First-principles data

compound	space group	system	functional	remark	result	lab value
GeSb2Se2Te2	-	freestanding sheet	DFT-LDA	-	calculated energy band gap 0.48 eV	-
In4Ga4As7Sb	Amm2	ε_[100] = -2.4%, uniaxial	DFT (PBEsol)	-	calculated energy band gap 0.00 eV	-
germanium carbide (GeC)	P6_3/mmc	-	MACE-MPA-0 (machine-learned potential)	-	average volume per atom 11.5 Å^3/atom	-
Rb2NaSbCl6	Fm-3m	-	r2SCAN meta-GGA	-	harmonic mean of the directional hole effective masses 2.195 m₀	-
Y2O3	P6/mmm	started as P-62m	DFT (PBEsol)	-	ε_s 11.1	Y2O3 (Ia-3): static permittivity 15 (approximate value)
perovskite-type GdRh3B	-	ε_[001] = -2.4%, uniaxial	r2SCAN meta-GGA	-	magnetization M 1.28 μB/atom	unstrained GdRh3B (cubic perovskite, Pm-3m): saturation moment per atom 1.374 μB (ceramic, 2 K, isothermal magnetisation)
Li3Ag3PAs	P3m1	at 10 gigapascals	DFT (PBE)	-	calculated energy band gap 0.00 eV	-
ordered Sn0.25Si0.75C	P-43m	ε_[111] = -1.2%, uniaxial	DFT-LDA	-	strain energy per atom 2.295 meV/atom; σ_uniaxial (tensile > 0) -5.457 GPa	-
SmLa	R-3m	ε_[1-100] = +1.5%, uniaxial	PET-OMat-S (machine-learned potential)	-	average volume per atom 35.7 Å^3/atom	-
TlGa2P3	I-4m2	-	HSE03	-	calculated energy band gap 0.96 eV	-
sodium bismuthate (NaBiO3)	R3c	relaxed from R3c	SevenNet-0 (machine-learned potential)	-	ΔE_f -1.14 eV atom⁻¹	-
SrMnS3	P6_3mc	-	DFT (PBEsol)	-	largest local magnetic moment (spin contribution) 2.691 μB	-
lead hexachloroplatinate (PbPtCl6)	R-3m	-	DFT (PBE)	doubtful	harmonic mean of the directional hole effective masses 4.667 m₀	-
Y2CoZn4Pb4	Pmm2	+1% biaxial strain parallel to (010)	DFT (PBE)	-	unit-cell parameter a 4.482 Å; length of lattice vector b 4.513 Å; c 12.32 Å; density 8.842 g/cm3; ⟨d_NN⟩ 2.903 Å; shortest Pb–neighbor distance in the first coordination shell 2.711 Å	-
Bi4OSe5	-	freestanding sheet	r2SCAN meta-GGA	-	calculated energy band gap 1.28 eV	-
Cd5S4Se	Cm	-	PET-OMAD-S (machine-learned potential)	-	softest optical mode frequency at q = 0 (negative if unstable) 38.26 1/cm	-